Simulation summary

NaLi₄NBr₂ (R3̄m) was studied in HSE, where its bulk modulus equals 34 GPa.

Ga2Al2BSb5 (R3m) was studied in PET-OMAD-S (machine-learned potential), where its volume equals 26.5 Å³/atom.

Within GGA-PBEsol, LuInSe₂ (R3m) (-0.5% biaxial strain in the (0001) plane) is found to have a lowest optical phonon at the zone centre (negative if imaginary) of 45.91 cm⁻¹.

Ta2NiPdAl2 (C2/m) was studied in r²SCAN, where its density equals 10.99 g/cm³, its mean distance to the nearest neighbour equals 2.613 Å, its lattice constant a equals 8.517 Å, its lattice constant b equals 5.068 Å, its lattice constant c equals 4.969 Å and its β of the conventional cell equals 125.0 °.

TiFeCoSi (F4̄3m) was studied in GGA-PBEsol, where its magnetic moment equals 0.25 μB/atom. In the lab, it shows a saturation moment per atom of 0.3108 μB (magnetometry).

Within PET-OMat-S (machine-learned potential), IrPt₂Sn (P4/mmm) is found to have an elastic constant C44 of 98.59 GPa, a Poisson's ratio (Hill average) of 0.326, a longitudinal speed of sound in a polycrystal of 4.270 km/s, a transverse speed of sound in a polycrystal of 2.171 km/s and an elastic Debye temperature of 285.4 K.

Ba₂MgSeO₆ (Fm3̄m) was studied in evGW0@PBEsol, where its computed band gap equals 3.38 eV.

AlBP₂ (P4̄m2) (at 4 GPa) was studied in r²SCAN, where its computed band gap equals 0.83 eV.